Calculated properties

Calculations on GdAgOS (P4/nmm) (on the lattice of GdAgOSe) with optB86b-vdW+U yield a largest local spin magnetic moment μ_spin of 6.846 μB. With MACE-MPA-0 (machine-learned potential), we obtain for TaWMoN3 (R3) (+0.75% uniaxial strain along [0001]) a volume of 10.4 Å³ per atom. With HSE06@PBE, we obtain for trigonal ordered Ga0.75Al0.25N (P3m1, no. 156) (under uniaxial strain of -0.8% in the [0001] direction) a calculated VBM–CBM gap of 3.65 eV. In the lab, Ga0.75Al0.25N (alloy, P63mc) shows a band gap of 3.95 eV (film, 106 nm, 300 K, spectroscopic ellipsometry). With WC, we obtain for K2BaPtO4 (I-4m2) (+2% biaxial strain in the (001) plane) an average DOS within approximately ±0.2 eV of the Fermi level of 1.366 states/eV per atom, an E_strain of 7.727 meV/atom and a mean biaxial stress (tension positive) of 3.286 GPa. With DFT-HSE06, we obtain for tetragonal Cu5Zn4Ga (P4/mmm, no. 123) (using the Cu5Zn4Sn cell parameters) an average DOS within approximately ±0.2 eV of the Fermi level of 0.212 states/eV per atom. With PBEsol+DMFT, we obtain for monoclinic CoRuP2 (P2_1/m, no. 11) (under uniaxial strain of +0.5% in the [010] direction) a largest local d moment surviving at long times in the paramagnet of 0.077 μB, a largest equal-time local magnetic moment of any d shell of 1.425 μB and a quasiparticle mass enhancement factor m*/m_b of 1.179. With MACE-MPA-0 (machine-learned potential), we obtain for NiCu3Ru5 (Imm2) (+1% biaxial strain in the (001) plane, other dimensions held) an E_strain of 4.130 meV/atom and a mean biaxial stress (tension positive) of 4.934 GPa. Calculations on tetragonal W5Si3 (I4/mcm, no. 140) ((110)-plane biaxial strain: +1.6%) with DFT-r2SCAN yield a strain perpendicular to the (110) plane of -1.117 %. With DFT-PBEsol, we obtain for tetragonal YTaN2O (P4mm, no. 99) (at a pressure of 10 GPa) a CBM effective mass of 0.20 m_e. Calculations on orthorhombic Pt2Ni (Immm, no. 71) (spin-restricted) with r2SCAN-L (remark: doubtful: it includes the strain energy of another functional's geometry) yield a total energy relative to the FM-initialised calculation of 85.35 meV per Ni atom. Calculations on cubic CaMgCo4 (F-43m, no. 216) (+1.5% strain along the [001] axis, no transverse cell relaxation) with PET-OMat-S (machine-learned potential) yield an E_strain of 1.290 meV/atom and a uniaxial stress σ (positive in tension) of 1.849 GPa. With DFT-r2SCAN, we obtain for trigonal Sn9Si2C (P3m1, no. 156) (-2.4% strain along the [1-100] axis, no transverse cell relaxation) an average nearest-neighbor distance of 2.556 Å, a shortest bond length from C to its first coordination sphere of 2.199 Å and a longest C bond length in the first coordination shell of 2.199 Å.